{"compound": "WK₂Br₃I₃", "space_group": "R3m, rhombohedral", "method": "PET-OMat-S (machine-learned potential)", "lowest optical-branch frequency at the BZ center (negative for an imaginary mode) [cm⁻¹]": -28.84}
{"compound": "Ru₂PbSrO₆", "space_group": "I4̄2m, tetragonal", "system": "biaxially strained by +0.8% in the (100) plane", "method": "PBE", "cell volume per atom [Å³ per atom]": 12.6}
{"compound": "TaCr2", "space_group": "P63/mmc", "system": "at 15 GPa", "experiment": "TaCr2 (P63/mmc) at ambient pressure: volume = 14.11 Å³/atom (diffraction)", "method": "SevenNet-l3i5 (machine-learned potential)", "cell volume per atom [Å³ per atom]": 13.2}
{"compound": "ordered Sn₀.₅Ge₀.₂₅Si₀.₂₅", "space_group": "P4̄m2, tetragonal", "method": "r2SCAN+rVV10", "elastic constant C33 [GPa]": 99.42, "elastic constant C44 [GPa]": 48.93, "ν (Hill average)": 0.240, "Vickers hardness predicted by an empirical model [GPa]": 5.912, "isotropic aggregate VP [km/s]": 4.763, "vt (polycrystal) [km/s]": 2.784}
{"compound": "ordered NiGe₀.₁₂₅Si₀.₈₇₅", "space_group": "Cm, monoclinic", "system": "biaxially strained by +0.8% in the (001) plane", "method": "r²SCAN", "cell length a [Å]": 11.29, "lattice constant b [Å]": 6.718, "unit cell dimension c [Å]": 5.134, "calculated density [g/cm3]": 6.299, "average nearest-neighbor distance [Å]": 2.275, "minimum first-shell distance around Ge [Å]": 2.322}
{"compound": "AuCuPb4Sn4", "space_group": "C2", "method": "PBEsol", "theoretical energy band gap [eV]": 0.00}
{"compound": "Au₃Ni₅", "space_group": "I4/mmm, tetragonal", "method": "SevenNet-0 (machine-learned potential)", "remark": "without LO-TO splitting", "highest optical phonon frequency at Γ [cm⁻¹]": 219}
{"compound": "Pb2BiTaO6", "space_group": "P4/mmm", "method": "PBEsol", "electronic density of states near the Fermi level (within about 0.2 eV) [states/eV per atom]": 0.167}
{"compound": "ordered Sn₀.₅Ge₀.₅", "space_group": "R3̄m, rhombohedral", "system": "biaxially strained by +3% in the (0001) plane", "method": "MACE-MPA-0 (machine-learned potential)", "cell volume per atom [Å³ per atom]": 30.1}
{"compound": "ordered WS₁.₅Te₀.₅", "space_group": "P3m1, trigonal", "system": "-3.6% [11̄00] uniaxial strain", "method": "SevenNet-l3i5+D3(BJ) (machine-learned potential)", "cell volume per atom [Å³ per atom]": 18.8}
{"compound": "MnNiTi2O6", "space_group": "R3", "method": "PBEsol", "maximum local spin moment [Bohr magnetons]": 4.018}
{"compound": "ZrSSe", "space_group": "P3m1", "system": "+2.4% uniaxial strain along [11-20]", "method": "optB88-vdW", "remark": "without LO-TO splitting", "highest optical phonon frequency at Γ [cm⁻¹]": 300}